DFT results

We ran HSE06 on orthorhombic PbLu<sub>2</sub>Se<sub>4</sub> (Pnma, #62) and found that its calculated least direct gap is 2.60 eV.

We ran DD-r²SCANH with spin-orbit coupling on PbFCl-type zirconium oxide sulfide and found that its excess of the least direct gap over the band gap by DD-r2SCANH is 0.00 eV.

When orthorhombic IrGa<sub>3</sub> (Cmcm, #63) is calculated with r²SCAN, the energy of formation is -0.28 eV/atom. When IrGa3 (P42/mnm) is measured, the formation enthalpy is -165 kJ/mol (298 K, direct synthesis calorimetry).

We ran r²SCAN on Si: the Si(001) surface with 3 O and 2 Si added, structure 21d0ca and found that its energy from the start is -3.26 eV.

When the +1 charge state of ClV with tin in a side position and germanium in a back position in 3C-SiC strained by (−0.8, +2, 0)% is calculated with our DFT code (PBE, 216 sites), the zero-field splitting D is 943.1 MHz, the rhombic splitting E is 12.1 MHz, the contact coupling a of ¹³C at C1 is 84.6 MHz and the dipolar coupling b of ¹³C at C1 is 20.0 MHz.

When a (10-10)-oriented surface of hexagonal LaRh<sub>3</sub>B<sub>2</sub> (P6/mmm, #191) is calculated with PBE, the surface energy is 1.81 J/m2.

We ran r²SCAN+rVV10 on monoclinic KAcSiSe<sub>4</sub> (P2<sub>1</sub>, #4) and found that its net moment is 0.00 μB/atom.

When hexagonal CsAs<sub>4</sub>O<sub>6</sub>I (P6/mmm, #191) is calculated with a fit to the RPA's screening (on r²SCAN's bands), the inverse range of the screening is 1.26 Å⁻¹.

We ran our DFT code (PBEsol) on CdTe: CdTe with 1 As and 3 Se added, and 3 Te removed, in charge state +1, structure 92964d and found that its energy from the start is 0.06 eV.

We ran r²SCAN on cubic MgAuAs (F-43m, #216) and found that its net moment is 0.00 μB/atom.

When Al<sub>32</sub>Ga<sub>12</sub>In<sub>4</sub>N<sub>48</sub>:Sn is calculated with HSE (32% exact exchange), the energy over the unstrained binaries is 50 meV per cation.

We ran HSE06 on orthorhombic Ba<sub>2</sub>BeBi<sub>2</sub> (Ibam, #72) and found that its calculated band gap is 0.77 eV.

We ran vdW-DF-cx on triclinic Hf<sub>2</sub>Br<sub>6</sub>Cl (P-1, #2) and found that its density is 5.32 g/cm³ and its energy above competing phases is 27 meV/atom.

When cubic YAu<sub>2</sub>Sn (Fm-3m, #225) (spin-restricted) is calculated with r²SCAN, the volume is 21.4 Å³/atom.

When BaHg2ZnS4 (I222) is calculated with r²SCAN+rVV10, the density is 6.11 g/cm³, the energy above competing phases is 19 meV/atom and the cohesive energy is 3.20 eV/atom.

We ran r²SCAN on rhombohedral Pr<sub>2</sub>ScPt<sub>2</sub> (R-3, #148) and found that its energy of formation is -1.04 eV/atom.

We ran r²SCAN on CaHf(BO3)2 (R-3) and found that its density is 4.97 g/cm³, its energy above competing phases is -2 meV/atom and its cohesive energy is 6.98 eV/atom.

When hBN with substitutional C at the B(0,0), B(0,1), B(1,1), B(1,2), N(0,0), N(0,1), N(1,1) and N(1,2) sites under (+1, +1)% strain is calculated with ΔSCF with r²SCAN, the triplet above the ground state is 1.48 eV.

When F–Si–Si–Br dimers at +1% strain is calculated with VASP (PBE, half hole), the Si 2p shift of the right atom is 0.61 eV.

When LiTlO2 (R-3m) is calculated with r²SCAN+rVV10, the density is 8.62 g/cm³, the energy above competing phases is 32 meV/atom and the cohesive energy is 3.70 eV/atom.

We ran r²SCAN on Co2Ni3Al4 (Cmmm) and found that its net moment is 0.38 μB/atom.

We ran r²SCAN+rVV10 on LiNbO3-type lithium metatantalate and found that its volume is 10.4 Å³/atom. Measurements on LiTaO3 (R3c) find a volume of 10.56 Å³/atom (diffraction).

When CuBe2O2F (Cmc21) is calculated with r²SCAN, the bulk modulus is 142 GPa.

We ran our DFT code (PBEsol) on MoS2: monolayer MoS2 with 1 Ni and 3 O added, structure 9ac0f4 and found that its energy from the start is -0.33 eV.